With DFT-PBE, we obtain for CsPbCl₂Br perovskite [#123] (-3% uniaxial strain parallel to [100]) a hole mass (harmonic mean over directions) of 0.180 m_e, an energy relative to the unstrained cell of 5.960 meV/atom and a uniaxial stress, positive in tension of -1.668 GPa.
With LAK, we obtain for MnO₂ [#102] a hole mass (harmonic mean over directions) of 1.759 m_e and a largest spin moment on one atom of 2.751 μB. Experimentally, MnO2 (rutile, P42/mnm) has an ordered moment of 2.34 μB (for Mn, neutron scattering).
Calculations on MgCdZn₂Se₄ [#156] with DFT-PBEsol (remark: doubtful) yield a hole mass (harmonic mean over directions) of 0.420 m_e.
With PBE+rVV10L, we obtain for HfZrSiGeO8 [I-4m2] (+3.6% biaxial strain in the (001) plane) a hole mass (harmonic mean over directions) of 2.453 m_e, an energy relative to the unstrained cell of 27.95 meV/atom and a mean in-plane stress, positive in tension of 10.55 GPa.
Calculations on InAl3As4 [P-43m] with RPBE yield a hole mass (harmonic mean over directions) of 0.196 m_e.
Calculations on NaAuC2N2 [R-3] (at 10 GPa) with DFT (r2SCAN) (remark: doubtful) yield a hole mass (harmonic mean over directions) of 0.085 m_e.
Calculations on Cs₂AgBiCl₆ double perovskite [#225] (-2.4% (111) biaxial strain) with DFT (r2SCAN) yield a hole mass (harmonic mean over directions) of 0.422 m_e, an energy relative to the unstrained cell of 4.855 meV/atom and a mean in-plane stress, positive in tension of -0.976 GPa.
Calculations on W2Mo2S3Te5 [Pm] (-1.5% uniaxial strain along [100]) with optB88-vdW yield a hole mass (harmonic mean over directions) of 2.238 m_e, an energy relative to the unstrained cell of 2.298 meV/atom and a uniaxial stress, positive in tension of -2.035 GPa.
Calculations on Ga₆PAs₅ [#156] (-2.4% (101̄0) biaxial strain) with DFT-PBEsol yield a hole mass (harmonic mean over directions) of 0.139 m_e, an energy relative to the unstrained cell of 13.55 meV/atom and a mean in-plane stress, positive in tension of -4.048 GPa.
Calculations on GaAlAsSb [#156] (-1% (0001) biaxial strain) with SCAN yield a hole mass (harmonic mean over directions) of 0.157 m_e.
Calculations on SnSi4Ge5 [Imm2] (+2% biaxial strain in the (001) plane, other dimensions held) with DFT-PBEsol (remark: doubtful: the gap is so narrow that the bands may be inverted) yield a hole mass (harmonic mean over directions) of 0.092 m_e.
With DFT-PBEsol, we obtain for SnTiO₃ [#38] (at a pressure of 10 GPa) a hole mass (harmonic mean over directions) of 0.384 m_e.
With DFT-PBEsol, we obtain for HfZr₂SiO₈ [#38] (remark: doubtful) a hole mass (harmonic mean over directions) of 2.314 m_e.
Calculations on Sr₂AlTaO₆ [#123] (+3.6% [001]/[100] shear strain) with revPBE (remark: doubtful) yield a hole mass (harmonic mean over directions) of 1.292 m_e.
With DFT (LDA), we obtain for GeSi₂O₆ [#5] (+1% (100) biaxial strain) (remark: doubtful) a hole mass (harmonic mean over directions) of 3.640 m_e.
Calculations on Ca₂ZrTiO₆ [#87] with DFT-PBEsol (remark: doubtful) yield a hole mass (harmonic mean over directions) of 0.727 m_e.
With DFT-PBEsol, we obtain for Pb₃ZrTi₂O₉ [#123] a hole mass (harmonic mean over directions) of 0.422 m_e.
With PBE+D3, we obtain for InGa3Se4 [P3m1] a hole mass (harmonic mean over directions) of 0.165 m_e.
With mBJ, we obtain for Ca₃Sn₂O₇ [#63] a hole mass (harmonic mean over directions) of 2.529 m_e.
Calculations on Ti₃N₂O₃ [#8] (-0.5% (010) biaxial strain) with DFT (r2SCAN) (remark: doubtful) yield a hole mass (harmonic mean over directions) of 1.093 m_e.
With DFT-PBEsol, we obtain for hexagonal diamond Si (-0.5% (101̄0) biaxial strain) (remark: doubtful: the gap is so narrow that the bands may be inverted) a hole mass (harmonic mean over directions) of 0.264 m_e. In the lab, unstrained Si (phase not stated) shows a hole mass of 0.16 m_e (smallest effective mass).
Calculations on CsAuF₂ [#166] with DFT (LDA) (remark: doubtful: it relaxed to a cell whose proportions differ from the given one's by over 8%) yield a hole mass (harmonic mean over directions) of 1.664 m_e.
Calculations on Pb₆SSe₂Te₃ [#12] (+2.4% (001) biaxial strain) with DFT (LDA) (remark: doubtful: the gap is so narrow that the bands may be inverted) yield a hole mass (harmonic mean over directions) of 0.101 m_e.
Calculations on PbGeSSe [#26] (-1.5% (010) biaxial strain, out-of-plane dimension fixed) with DFT-PBEsol yield a hole mass (harmonic mean over directions) of 0.952 m_e, an energy relative to the unstrained cell of 4.042 meV/atom and a mean in-plane stress, positive in tension of -1.764 GPa.